First-principles data

* MgHg4S5 (space group R3m, #160): PBEsol (remark: doubtful) lattice thermal conductivity at room temperature, averaged over x, y and z 1.727 W m-1 K-1, lattice thermal conductivity in the c direction at room temperature 0.792 W m-1 K-1, average lattice thermal conductivity of the isotopically pure crystal at room temperature 1.747 W m-1 K-1
* MgPdCuSi (space group F-43m): MACE-MPA-0 (machine-learned potential) Voigt–Reuss–Hill shear modulus 7.82 GPa, isotropic Young's modulus in the Voigt–Reuss–Hill (VRH) scheme 22.92 GPa, c11 116.4 GPa, c12 109.2 GPa, c44 13.10 GPa, Hill-averaged Poisson ratio 0.466
* Al3BP3As (space group Pmm2, #25): HSE06 calculated minimum direct energy gap 1.268 eV
* Ba4AsBiO (space group I4mm, #107): PET-OMAD-S (machine-learned potential) Voigt–Reuss–Hill shear modulus 15.40 GPa, isotropic Young's modulus in the Voigt–Reuss–Hill (VRH) scheme 39.88 GPa, c11 47.25 GPa, c12 28.95 GPa, c13 19.77 GPa, c33 60.07 GPa
* GaSiSb (space group P-3m1): LDA formation energy 0.03 eV per atom
* AlScYN3 (space group P3m1, #156): SCAN0 calculated minimum direct energy gap 3.650 eV
* InNbTi2 (space group Fm-3m, #225): PBEsol cell volume per atom 17.4 Å³/atom
* KNaLiVS4 (space group I-4), on the lattice of KNaLiVSe4: LDA calculated minimum direct energy gap 1.232 eV
* TaFeNi2 (space group I4/mmm): r2SCAN average DOS within approximately ±0.4 eV of the Fermi level 0.604 states/eV per atom, spin polarization near the Fermi level -44.81 %, largest normal-mode wavenumber at the simulation cell's Brillouin-zone center 268.0 cm^-1, largest local magnetic moment (spin contribution) 2.452 Bohr magnetons
* PtTa2S4Se2 (space group C2/m): HSE06+D3(BJ) formation energy -1.00 eV per atom
* LaRu3B2 (space group P6/mmm): r2SCAN density 9.462 g/cm³, mean nearest-neighbour (NN) spacing 2.343 Å, a-axis length 5.578 Å, c-axis lattice parameter 3.020 Å, average of the 20 shortest interatomic distances from the La site 3.171 Å [measured: a = 5.605, c = 3.006 Å (diffraction)]
* NiCu (space group I41/amd): PBEsol average DOS within approximately ±0.2 eV of the Fermi level 1.431 states/eV per atom, average Fermi velocity 1.651 10⁵ m/s, ħω_p (directional average) 3.901 eV, ωp (basal plane) 4.079 eV, Drude ħω_p (c-axis component) 3.517 eV, directionally averaged resistivity–mean free path product 11.60 10⁻¹⁶ Ω m²
* Cu4Ti3 (space group I4/mmm, #139), uniaxial strain ∥ [001]: +1%: r2SCAN average strain perpendicular to the loading direction -0.345 %
* BaCaAu2Ag2 (space group P-3m1), at 2 GPa: r2SCAN+D3(BJ) calculated band gap Eg 0.00 eV
* AgSrO2 (space group C2/m, #12), +2.4% strain along [001], no Poisson relaxation: HSE06 calculated minimum direct energy gap 1.703 eV
* InAl2GaAsBi3 (space group Pm, #6), 3 GPa: SOGGA cell volume per atom 28.8 Å³/atom
* RuAu (space group P4/nmm): HSE06 calculated band gap Eg 0.00 eV
* zinc-blende HgSe (space group F-43m): PBEsol a-axis length 6.146 Å, density 7.999 g/cm³, mean nearest-neighbour (NN) spacing 2.661 Å, mean bond length at the Se site for 4-fold coordination 2.661 Å [measured: a = 6.082 Å (298 K), density = 8.26 g/cm³ (tiemannite, given as specific gravity of mineral)]
* manganese phosphide (space group Cmcm, #63): r2SCAN cell volume per atom 11.3 Å³/atom [measured: MnP (Pnma): volume = 12.34 Å³/atom (diffraction)]
* InPt2TiSr (space group I-4m2, #119): r2SCAN average DOS within approximately ±0.2 eV of the Fermi level 0.963 states/eV per atom
* TiHfCSb (space group P6_3mc, #186): LDA cell volume per atom 15.4 Å³/atom
* Ag2BaGeS2Te2 (space group C2, #5): r2SCAN+SOC cell volume per atom 28.4 Å³/atom
* AlSi5Mo2Ru4 (space group I4/mmm, #139): HSE06 formation energy -0.60 eV per atom
* SnPbIn2Rb2 (space group P4mm, #99): r2SCAN (remark: without LO-TO splitting) ω_max(Γ) 136 cm^-1